Computed values

| formula | space group | system | method | remark | computed energy band gap [eV] | lab value |
|---|---|---|---|---|---|---|
| Ni2In-type MnCoGe | - | +0.8% biaxial strain parallel to (10-10) | HSE | - | 0.00 | - |
| Sr2MgN6C6O6 | R-3, #148 | - | vdW-DF2 | - | 4.22 | - |
| Mg3CdO4 | Pmmm, #47 | - | DD-r2SCANH | - | 4.65 | - |
| NaLa2TaSO5 | Pc, #7 | - | GGA-PBEsol | - | 3.39 | - |
| MnVSe4 | P2/m | - | PBEsol+DMFT | - | 0.00 | - |
| Mg2CdHgSe4 | Pm | - | HSE | - | 1.74 | - |
| Sc4Co | P-1, #2 | - | LDA | - | 0.00 | - |
| In2Ga2AsSb2P | Pm, #6 | - | HSE | - | 0.23 | - |
| SnPbCd2SeTe3 | Pm, #6 | - | r2SCAN50+SOC | - | 2.78 | - |
| wurtzite CdSe | P63mc | -0.5% biaxial strain in the (11-20) plane | GGA-PBEsol | - | 0.54 | unstrained CdSe (P63mc): band gap = 1.7 eV (300 K) |
| Cs3H2F | Immm, #71 | - | r2SCAN+D3(BJ) | - | 3.14 | - |
| Cu2CdSiS4 | Pmn21, #31 | uniaxial strain ∥ [010]: +0.75% | HSE | - | 2.35 | unstrained Cu2CdSiS4 (orthorhombic, Pmn21): band gap = 2.45 eV |
| Mo2W2Se7S | Cm, #8 | uniaxial strain ∥ [001]: -0.5% | rVV10 | - | 0.79 | - |
| ZnPbBr4 | P2/m, #10 | - | M06-2X | - | 5.72 | - |
| monoclinic Cu2SiS3 | - | uniaxial strain ∥ [001]: +1.2% | PBE0 | - | 3.13 | unstrained Cu2SiS3 (Cc): band gap = 2.56 eV (powder) |
| BaBe2As2 | I4/mmm, #139 | - | HSE12 | - | 0.94 | - |
| MgZn4O5 | I-4m2, #119 | - | HSE | - | 2.79 | Mg0.2Zn0.8O (wurtzite, P63mc): band gap = 3.58 eV (film, 300 K, UV-Vis transmittance and reflectance) |
| Ti3WIr2 | P4/mmm, #123 | - | TM | - | 0.00 | - |
| Rh4AlGaSi4 | C2/m | - | HSE | - | 0.00 | - |
| double perovskite Sr2AlTaO6 | Fm-3m | - | HSE | - | 5.23 | - |
| Lu2OSeF2 | R-3m, #166 | ε_biax = +2% in the (11-20) plane, all other strains zero | HSE12+SOC | - | 3.73 | - |
| BaSe2Te | Cc, #9 | - | HSE | doubtful: it relaxed to a cell whose proportions differ from the given one's by over 8% | 2.27 | - |
| AgBi3S6 | P-1, #2 | uniaxial strain ∥ [010]: +1.6% | r2SCAN+SOC | - | 0.00 | - |
| Ba4AsSbBr2 | P2/m, #10 | - | HSE | - | 1.57 | - |